Calculated properties

Q: What does HSE06 give for zinc blende GaN?
A: The enthalpy of formation is -0.6 eV per atom.
In experiments on GaN (P63mc), the formation enthalpy is -37.7 kcal/mol, or -0.817 eV/atom (N2 equilibrium pressure).

Task: estimate the r2SCAN result for rubidium titanium phosphide (Rb2TiP2) in Ibam, #72.
Answer: enthalpy of formation -0.8 eV per atom

Q: What does r2SCAN+rVV10 give for SnClF in P21/m?
A: The enthalpy of formation is -1.8 eV per atom.

Q: What does r2SCAN give for K4CuO2I in Cmmm?
A: The enthalpy of formation is -1.2 eV per atom.

Q: What does r2SCAN give for fluorite-type CuAl2 in Fm-3m, #225?
A: The enthalpy of formation is -0.2 eV per atom.
As measured, CuAl2 (I4/mcm) has a formation enthalpy of -9.75 kcal/mol (298 K).

Task: estimate the r2SCAN result for RaGeTeO6 in P312.
Answer: enthalpy of formation -1.9 eV per atom

Task: estimate the r2SCAN result for the Ba-Ca-Ga compound Ba2CaGa6 in P6/mmm, #191.
Answer: enthalpy of formation -0.6 eV per atom

Task: estimate the r2SCAN result for BiTe in Fm-3m.
Answer: enthalpy of formation -0.1 eV per atom
In experiments on BiTe (P-3m1), the formation enthalpy is -34 kJ/mol (298 K, EMF of concentration cells).

Q: What does r2SCAN+D4 give for CeHg3Se2F6 in P-3m1, #164?
A: The enthalpy of formation is -2.1 eV per atom.

Task: estimate the r2SCAN result for Y3Sc4Pb3C2 in I4/mmm.
Answer: enthalpy of formation -0.8 eV per atom

Task: estimate the r2SCAN+D4 result for SbOBr in Pnma.
Answer: enthalpy of formation -1.1 eV per atom

Q: What does rev-vdW-DF2 give for sodium ruthenium arsenide (NaRu2As2) in I4/mmm, #139?
A: The enthalpy of formation is -0.3 eV per atom.

Task: estimate the PBE result for SrGa2P2 in R-3m.
Answer: enthalpy of formation -0.7 eV per atom

Task: estimate the r2SCAN+rVV10 result for calcium palladium arsenide (CaPd2As2) in I4/mmm, #139.
Answer: enthalpy of formation -0.8 eV per atom

Task: estimate the PBE result for yttrium thorium hydride (YThH6) in Pm-3, #200.
Answer: enthalpy of formation -0.5 eV per atom

Q: What does r2SCAN give for magnesium mercury oxide (Mg4HgO5) in P3m1, #156?
A: The enthalpy of formation is -2.4 eV per atom.